Computed values

DFT (r2SCAN) run on tetragonal Mn3CuAg in P4/nmm, tetragonal finished: atomic volume = 15 Å3/atom
DFT (r2SCAN) run on hexagonal YbZnSi in P63/mmc, hexagonal finished: atomic volume = 19 Å3/atom
rev-vdW-DF2 run on trigonal GeTe3I2 in P-3m1, trigonal finished: atomic volume = 35 Å3/atom
DFT (r2SCAN) run on 1T-NbTe2 in P-3m1, trigonal finished: atomic volume = 29 Å3/atom [experiment: NbTe2 (C2/m): volume = 26.20 Å³/atom (diffraction)]
r²SCAN+rVV10 run on PbHfO3 in R3c finished: atomic volume = 14 Å3/atom [experiment: PbHfO3 (Pbam): volume = 14.12 Å³/atom (diffraction)]
DFT (r2SCAN) run on trigonal CaAlSi3 in P3m1, trigonal finished: atomic volume = 21 Å3/atom
DFT (r2SCAN) run on hexagonal W3SiP2 in P-6m2, hexagonal, no spin finished: atomic volume = 15 Å3/atom
DFT (r2SCAN) run on orthorhombic SeI2Br in Imm2, orthorhombic finished: atomic volume = 48 Å3/atom
DFT (r2SCAN) run on tetragonal Mg4Hg3P2 in I4/mmm, tetragonal finished: atomic volume = 21 Å3/atom
DFT (r2SCAN) run on tetragonal LiNbCo2 in I4/mmm, tetragonal finished: atomic volume = 13 Å3/atom
r²SCAN+rVV10 run on CsHfOF3 in Pmmm finished: atomic volume = 18 Å3/atom
r²SCAN+rVV10 run on monoclinic Sn6Nb5Se16 in C2, monoclinic finished: atomic volume = 24 Å3/atom